Calculated properties

PdRuSi [P-62m], +2% biaxial strain in the (0001) plane; GGA-PBE; magnetization M 0.06 Bohr magnetons per atom
NbLaO4 [Pmc21], keeping the YNbO4 lattice; GGA-PBE; me* 2.67 mₑ
TaCa3CAs2 [P-6m2]; GGA-PBEsol; density of states within about 0.2 eV of the Fermi energy 0.566 states/eV per atom
Mo2WZrN4 [P2/m]; LDA (VWN); theoretical VBM–CBM gap 0.00 eV
SnGeSb4Te8 [Cm], ε_biax = -1.2% in the (001) plane; GGA-PBEsol; V/N 31.7 Å³/atom
In4La3Li [I4mm]; GGA-PBEsol; density of states at the Fermi level 0.863 states/eV per atom
zinc-blende GaN [F-43m], +2.25% strain applied along the [001] axis; GW (G0W0 from PBE); theoretical VBM–CBM gap 2.29 eV [experimental value: unstrained GaN (zincblende, F-43m): band gap = 3.28 eV]
cubic CaZrO3 [Pm-3m], started as Pm-3m; HSE06@PBE; theoretical lowest direct bandgap 5.635 eV
Cu3AuGe4 [P2/m]; DFT-LDA; density of states within about 0.2 eV of the Fermi energy 0.343 states/eV per atom
TiNaRbF6 [F-43m]; GGA-PBE; V/N 17.1 Å³/atom
Ta2CdZnO7 [Imma]; MACE-MPA-0 (machine-learned potential); bulk modulus B0 153 GPa
RbAgAu6S4 [Cm], +2% uniaxial strain along [010]; GGA-PBE; unit-cell parameter a 17.13 angstrom; unit cell dimension b 4.583 angstrom; unit cell dimension c 8.624 angstrom; density 7.376 g/cc; average nearest-neighbor distance 2.462 angstrom; minimum first-shell distance around Ag 2.478 angstrom
MgZnF4 [Cmmm]; GGA-PBE; unit-cell parameter a 6.702 angstrom; unit cell dimension b 6.725 angstrom; unit cell dimension c 3.134 angstrom; density 3.895 g/cc; average nearest-neighbor distance 2.025 angstrom; minimum first-shell distance around F 2.011 angstrom
MoW3S8 [P-6m2], ε_biax = +1.5% in the (0001) plane; GFN1-xTB (tight binding); theoretical VBM–CBM gap 0.52 eV [experimental value: Mo0.25W0.75S2 (alloy, P63/mmc): optical gap = 1.9 eV (1 layer, reflectance contrast at room temperature)]
Li8WO6 [R-3], +1.5% biaxial strain in the (0001) plane; r²SCAN; theoretical VBM–CBM gap 0.00 eV
L12 Ir3Ta, ε_biax = +0.75% in the (001) plane; r²SCAN; V/N 15.0 Å³/atom [experimental value: unstrained Ir3Ta (Pm-3m): volume = 14.67 Å³/atom (diffraction)]
ZrSnSe2Te2, sheet; GGA-PBEsol (remark: doubtful); work function φ 5.23 eV
Sn2Cu3Ni3 [Pmm2]; GGA-PBE; unit-cell parameter a 4.311 angstrom; unit cell dimension b 5.436 angstrom; unit cell dimension c 4.678 angstrom; density 9.152 g/cc; average nearest-neighbor distance 2.614 angstrom; minimum first-shell distance around Sn 2.667 angstrom
Sc2YLaO6 [P-3m1]; DFT-LDA; me* 0.94 mₑ
SnSi3 [P-4m2]; GW (G0W0 from PBE); theoretical lowest direct bandgap 0.918 eV
V [Im-3m]; rSCAN; density of states within about 0.2 eV of the Fermi energy 1.650 states/eV per atom; average Fermi velocity 4.115 10⁵ m/s
AlIn2N3 [Imm2]; HSE06@PBE; theoretical VBM–CBM gap 1.58 eV
In2CaSi2 [P4mm]; PBE+D3(BJ); density of states within about 0.2 eV of the Fermi energy 0.170 states/eV per atom; elastic constant C11 77.23 GPa; elastic constant C12 36.16 GPa; elastic constant C13 18.90 GPa; elastic constant C33 60.31 GPa; elastic constant C44 -21.73 GPa
Al4PAs2Sb [Pm]; GGA-PBE; mean bond length between the Al site and its 4 nearest neighbours 2.514 angstrom